r2SCAN run on GaAs:Mg (N_Mg = 10^18.5 cm⁻³, T_growth = 600 °C, anion share = 0.5) (remark: an upper limit) finished: base-10 logarithm of the compensating charge per cubic centimeter = 12
RPBE run on Zn2MgCa2 [#127], (001)-oriented surface finished: RPBE energy barrier for dissociative chemisorption of NH3(g) = 0.61 eV, DFT-RPBE NH3 dissociation barrier relative to the adsorbed molecule = 1.15 eV, ETS for NH3 dissociation in RPBE = 0.61 eV, RPBE molecular adsorption energy of NH3 = -0.54 eV, final-state energy EFS for NH3 dissociation (adjacent fragments, RPBE) = -1.11 eV
the study of a defect (r2SCAN+rVV10, against HSE06's band edges) run on Cs3Sb2Br9 [#164], H interstitial finished: energy of formation of the defect with the Fermi energy at the gap centre, in the growth limit that favours it = 1.81 eV
DD-r2SCANH with spin-orbit coupling run on RbAlO2 [I-42d] finished: smallest vertical gap relative to the band gap Eg, both from DD-r2SCANH = 0.00 eV
r2SCAN run on NdPdSb [P63/mmc] finished: mean atomic volume = 24.4 A^3/atom
r2SCAN+rVV10 run on AuSbTe4 [#10] finished: magnetization M = 0.00 μB per atom
r2SCAN+rVV10 run on SnGeS3 [#14] finished: calculated energy gap = 1.64 eV [experimental value: band gap 2.23 eV]
r2SCAN+rVV10 run on CaC6 [R-3m] finished: E_form = -0.07 eV per atom